First-principles data

[r2SCAN+rVV10] L21 SnCo2Ti, Sn_Co^0, 32 atoms per supercell: density of electronic states g(E) within roughly 0.4 eV on either side of the Fermi level = 0.204 states/eV per atom, spin polarisation in the vicinity of the Fermi level = 74.36 %, net magnetic moment of the simulation cell (spin only) = 17 Bohr magnetons, highest spin moment of any atom = 1.280 Bohr magnetons
[PBE] FeNi [#166]: magnetic moment = 1.55 Bohr magnetons per atom [experiment: FeNi (alloy, Fm-3m): saturation moment per atom 1.64 μB (magnetic induction)]
[HSE06@PBE] 4H-SiC, (10-10) surface plane, 5.3 Å thick hydrogen-passivated film: theoretical band gap = 4.23 eV [experiment: bulk SiC (4H, P63mc): band gap 3.26 eV (300 K)]
[PBE] ZnMg3O4 [#123], (110) surface plane, 6.4 Å thick: valence band maximum below the vacuum level = 4.85 eV
[PBEsol] VRuO4 [#14], (010) surface plane, 9.5 Å thick: density of electronic states g(E) within roughly 0.2 eV on either side of the Fermi level = 0.636 states/eV per atom
[PBEsol] Zr2CS MAX phase: density of electronic states g(E) within roughly 0.2 eV on either side of the Fermi level = 0.197 states/eV per atom
[PBEsol] 6H-ZnS: ΔEf = -0.83 eV/atom [experiment: ZnS (phase not stated): formation enthalpy -202.9 kJ/mol (298 K)]
[PBE] NiCoB2 [#38], (010) surface plane, 5.8 Å thick: vacuum work function = 4.92 eV